r²SCAN gives Ni₂PtSi [I4/mcm, tetragonal] a V/N of 12 Å^3/atom. r²SCAN predicts that B3 zinc oxide has a V/N of 12 Å^3/atom. When ZnO (P63mc) is measured, the volume is 11.90 Å³/atom (293 K, diffraction). r²SCAN predicts that Ni₂ZrGe [P6₃/mmc, hexagonal] has a V/N of 14 Å^3/atom. r²SCAN+rVV10 gives Ag₂GeTe₃ [Imm2, orthorhombic] a V/N of 31 Å^3/atom. r²SCAN+rVV10 predicts that SbTe [P-3m1] has a V/N of 33 Å^3/atom. r²SCAN gives Ni₂MnTe₃ [P2₁/m, monoclinic] a V/N of 23 Å^3/atom. r²SCAN predicts that KGdThTe₆ [Imm2, orthorhombic] has a V/N of 36 Å^3/atom. r²SCAN predicts that Na₃Sn [I4/mmm, tetragonal] has a V/N of 28 Å^3/atom. r²SCAN gives thortveitite-type indium disilicate a V/N of 12 Å^3/atom. In the lab, it shows a volume of 11.89 Å³/atom (300 K, diffraction). r²SCAN gives PrOs₂Si₂ [I4/mmm, tetragonal] a V/N of 18 Å^3/atom. Experimentally, it has a volume of 17.20 Å³/atom (diffraction). r²SCAN predicts that Th₂Al [I4/mcm, tetragonal] has a V/N of 28 Å^3/atom. r²SCAN gives Ti₃NbAl₂C₂ [P3m1, trigonal] a V/N of 14 Å^3/atom. r²SCAN predicts that Hf₃Co₂Zn₃ [Cmcm, orthorhombic] has a V/N of 16 Å^3/atom. r²SCAN predicts that Ba₂S₃ [I4₁md, tetragonal] has a V/N of 29 Å^3/atom. r²SCAN predicts that KY(CO3)2 [C2/c] has a V/N of 13 Å^3/atom. r²SCAN predicts that Y₂FeC₂ [C2/m, monoclinic] has a V/N of 16 Å^3/atom.